Calculated properties

crystal & symmetry & theory & result & experiment \\
\hline
LiHS & P213 & r²SCAN & E_form -0.8 eV atom⁻¹ & LiHS (phase not stated): formation enthalpy -0.8789 eV/atom \\
K4Hg3O4 & P4/mmm & r2SCAN+rVV10 & net magnetic moment μ 0.0 μ_B/atom & - \\
Tl2SiOF4 & P4/mbm & r²SCAN & net magnetic moment μ 0.0 μ_B/atom & - \\
YNi4As2 & P42/mnm & PBE & mean atomic volume 14 Å³ per atom & - \\
Tm2Pd2In & P4/mbm & r²SCAN & E_form -1.0 eV atom⁻¹ & - \\
Li2InGaTe4 & I-4 & r2SCAN+rVV10 & net magnetic moment μ 0.0 μ_B/atom & - \\
AgBiP2Se6 & R3 & HSE06 & calculated band gap Eg 2.2 eV & AgBiP2Se6 (R-3): band gap 1.44 eV (single crystal, optical transmission) \\
ZnTaO3F & P-1 & G0W0@r2SCAN (with r2SCAN's spin-orbit coupling added) & calculated G0W0+SOC direct band gap 6.62 eV; calculated G0W0+SOC direct–fundamental gap difference 0.25 eV & - \\